Simulation summary

crystal	space group	system	functional	result	lab value
gallium(III) nitride (GaN)	R3m, no. 160	under 7.5 GPa	Tersoff (force field)	mean atomic volume 11.0 Å3/atom	GaN (P63mc) at ambient pressure: volume 11.52 Å³/atom (diffraction)
K4Cu4SeS3	Imm2	+1.2% biaxial strain in the (010) plane	r2SCAN	strain energy per atom 2.758 meV/atom; direction-averaged in-plane stress σ$_{ip}$ (positive for tension) 1.633 GPa	-
W$_2$NiCoAs$_4$	P-3m1, no. 164	lattice parameters set to CoNiW$_2$P$_4$ values	r²SCAN+rVV10	electronic density of states near the Fermi level (within about 0.2 eV) 0.282 states/eV per atom	-
InHCl	I4/mmm	-	GW (G0W0@r²SCAN)	calculated minimum vertical band gap 4.852 eV	-